Simulation summary

According to G0W0 from r²SCAN, ordered Hf0.25Ti0.75 [P6_3/mmc] has a G0W0 quasiparticle lifetime of electrons 2 eV above the Fermi level of 2.49 fs, an electron λ_inel (2 eV, G₀W₀) of 0.6 nm, an electron λ_inel (5 eV, G₀W₀) of 0.3 nm, a quasihole lifetime at 2 eV from one-shot GW of 3.1 fs and a hole IMFP at 2 eV (G0W0) of 0.8 nm.

At the r2SCAN level, Ti4N5 (titanium nitride) [I4/m] shows a net magnetization of 0.0 Bohr magnetons per atom.

According to r2SCAN, ZrFe4Al [F-43m] has a mean atomic volume of 14 Å3/atom.

According to isotropic Eliashberg theory in r²SCAN, intermetallic Rh3Zn4 [R-3] has a Tc from the isotropic Eliashberg equations using r2SCAN with any SOC correction applied of 0.0 K.

According to r²SCAN+U, with HSE06's ε∞, Ni5ZrO4(BO3)2 [Pmc2_1] has a maximum thickness-extensional electromechanical coupling k_t² of 0.8 %, a g33,max of 20.9 mV m/N, a max. harvester FoM e31,f²/ε of 0.3 GPa and a k²_max (thickness-shear mode) of 0.7 %.

At the HSE06 level, Sn5Se7 [C2/m] shows a density of 5.73 g/cc and an energy relative to competing phases of 41 meV per atom.

At the r²SCAN with the coupling to phonons level, intermetallic Ho2Pt [Pnma] shows a γ (r2SCAN) of 9.34 mJ/(mol K²).

According to r2SCAN, Hf3Zr5N8 [P-6m2] has a density of 9.63 g/cc, an energy relative to competing phases of 46 meV per atom, an energy of cohesion of 7.28 eV atom⁻¹ and an electronic density of states at the Fermi level N(EF) of 0.14 per eV per atom.

At the Boltzmann equation in the hybrid HSE06 level, AgHg2InTe4 (silver mercury indium telluride) [I-42m] (temperature: 300) shows a mode-averaged relative phonon linewidth ⟨Γ/ω⟩ (HSE06 + BTE, 300 K) of 5.97 % and a HSE06 BTE fraction of phonon thermal conductivity arising from intermode tunneling at 300 K of 5.74 %.

At the r2SCAN level, K4TeO4 [P-1] shows a net magnetization of 0.0 Bohr magnetons per atom.

At the r2SCAN level, the (01-18) facet of intermetallic Hf3Ti2Al3 [R-3m] shows a work function φ of 4.3 eV.

According to r²SCAN+rVV10, NaYS2 (sodium yttrium sulfide) [R-3m] has a calculated bandgap of 2.6 eV. In the lab, NaYS2 (R-3m) shows a band gap of 4.01 eV (doped, band edge in photoluminescence excitation).

According to r²SCANh, Mg2BiN (magnesium bismuth nitride) [R-3m] has a density of 6.46 g/cc and an energy relative to competing phases of 31 meV per atom.

According to Boltzmann equation in r²SCAN, MgBeSi2P4 [I-4] has a relative coherence contribution to the lattice thermal conductivity at 300 K (BTE, r2SCAN) of 0.25 %, a ratio of maximum to minimum directional lattice thermal conductivity at 300 K from the Boltzmann transport equation with the r2SCAN functional of 1.01, a minimum principal component of κph(300 K) from the BTE at the r²SCAN level of 35.98 W m⁻¹ K⁻¹, a mean relative phonon linewidth at 300 K (BTE, r2SCAN) of 0.40 %, a κl,avg (300 K, phonon BTE, r2SCAN) of 36.22 W m⁻¹ K⁻¹ and a direction-averaged κL (r2SCAN, 300 K, 20 nm grains) of 6.54 W m⁻¹ K⁻¹.

At the r2SCAN level, Na2ZnO2 (sodium zinc oxide) [P2_1/c] shows a shear modulus G of 33 GPa and a modulus of elasticity of 84 GPa.

According to r²SCAN, from the Fermi surface, intermetallic BaLaCu10 [Pmmm] has a direction-averaged plasma frequency of 4.23 eV.